{"formula": "lithium cobalt fluoride LiCo2F7", "sg": "C2/c, No. 15", "xc": "r²SCAN", "largest spin moment on one atom [μB]": 3.190}
{"formula": "yttrium scandium gallium nitride YSc3Ga2N6", "sg": "Pmm2, No. 25", "xc": "PBE", "formation energy [eV per atom]": -1.15}
{"formula": "aluminum phosphide AlP", "sg": "P-6m2, No. 187", "xc": "r²SCAN", "formation energy [eV per atom]": -0.13, "lab value": "AlP (zincblende, F-43m): formation enthalpy -164.4 kJ/mol (298.15 K)"}
{"formula": "Hf2 N2 S1", "sg": "P6_3/mmc, No. 194", "case": "(0001) in-plane biaxial strain of -4.5%, no out-of-plane cell relaxation", "xc": "HSE06@PBE", "calculated smallest direct gap [eV]": 3.164}
{"formula": "ordered Cd0.5Zn0.5Se", "sg": "P-4m2, No. 115", "xc": "PBEsol", "density [g/cm³]": 5.540, "mean distance to the nearest neighbour [Å]": 2.500, "lattice constant a [Å]": 4.124, "lattice constant c [Å]": 5.917, "shortest distance from Cd to another atom [Å]": 2.621}
{"formula": "ordered Sc0.6Ga0.4N", "sg": "I4/mmm, No. 139", "case": "in the Sc3In2N5 lattice", "xc": "PBE", "mean distance to the nearest neighbour [Å]": 2.209, "mean distance from the Ga site to its 6 nearest neighbours [Å]": 2.260}
{"formula": "Cu1 Ga1 S1 Se1", "sg": "Cc, No. 9", "xc": "PBEsol", "volume [Å³ per atom]": 19.8}
{"formula": "Y-Ta-Re-Zn compound YTaReZn", "sg": "F-43m, No. 216", "xc": "MACE-MPA-0 (machine-learned potential)", "volume [Å³ per atom]": 17.8}
{"formula": "Nb-Co-Pb compound NbCoPb", "sg": "F-43m, No. 216", "xc": "PBEsol", "remark": "without LO-TO splitting", "highest zone-center phonon [cm⁻¹]": 243}
{"formula": "silver chromium fluoride Ag2CrF6", "sg": "P-3m1, No. 164", "xc": "PBE+U", "formation energy [eV per atom]": -2.07}
{"formula": "Hf3GeO8", "sg": "Cmmm", "case": "at 6 GPa", "xc": "PBEsol", "volume [Å³ per atom]": 10.0}
{"formula": "C2 N3 Ta2 W3", "sg": "Pm, No. 6", "xc": "SevenNet-l3i5 (machine-learned potential)", "volume [Å³ per atom]": 10.7}
{"formula": "hexagonal CdSe", "xc": "PBEsol", "volume [Å³ per atom]": 28.1, "lab value": "volume 28.05 Å³/atom (diffraction)"}
{"formula": "gallium sulfide GaS", "case": "sheet", "xc": "PBEsol", "electron affinity [eV]": 3.77}
{"formula": "C1 Ga1 Ge1 Nb1", "sg": "P3m1, No. 156", "xc": "PBEsol", "formation energy [eV per atom]": 0.51}
{"formula": "AlTaO4", "sg": "C2/m", "case": "-3.6% biaxial strain in the (001) plane", "xc": "PBE", "calculated band gap [eV]": 4.29}
{"formula": "lead zirconium oxide PbZrO3", "sg": "Amm2, No. 38", "case": "(001) in-plane biaxial strain of +1.2%", "xc": "LDA", "calculated smallest direct gap [eV]": 2.682}
{"formula": "Hf1 N8 Si5", "sg": "R-3m, No. 166", "case": "in the GeSi5N8 lattice", "xc": "PBE0@PBE", "calculated smallest direct gap [eV]": 3.874}
{"formula": "LuSc2N3", "sg": "P-3m1", "xc": "PBEsol", "volume [Å³ per atom]": 11.8}
{"formula": "B1 YN", "case": "-1.5% [110] uniaxial strain", "xc": "r²SCAN", "calculated smallest direct gap [eV]": 0.856, "lab value": "unstrained YN (Fm-3m): smallest direct gap 1.45 eV (powder, optical absorption edge)"}
{"formula": "stannite-type CuZn2GaS4", "case": "-1.5% [001] uniaxial strain", "xc": "PBEsol", "energy relative to the unstrained cell [meV/atom]": 0.826, "uniaxial stress, positive in tension [GPa]": -0.897}
{"formula": "Al1 In1 P1 Sb1", "sg": "R3m, No. 160", "case": "(0001) in-plane biaxial strain of +1%", "xc": "PBE", "volume [Å³ per atom]": 28.6}
{"formula": "ordered InP0.8As0.2", "sg": "I-4m2, No. 119", "xc": "PET-MAD-S 1.6+D3(BJ) (machine-learned potential)", "volume [Å³ per atom]": 25.9}
{"formula": "barium cobalt oxide Ba2Co2O5", "sg": "Ima2, No. 46", "xc": "PBE+U", "largest spin moment on one atom [μB]": 2.620}